H5As3O10 (P-1): theory against experiment

Volume: calculated: HSE06+D3 10.1 Å³/atom; r2SCAN+D3(BJ) 9.925 Å³/atom; r2SCAN+rVV10 9.92 Å³/atom; DFT (LDA) 9.592 Å³/atom; MACE-MPA-0+D3(BJ) (machine-learned potential) 10.72 Å³/atom; rev-vdW-DF2 10.27 Å³/atom; the RPA on the volume (on r2SCAN's orbitals) 10.28 Å³/atom | expt.: 10.29 Å³/atom (diffraction)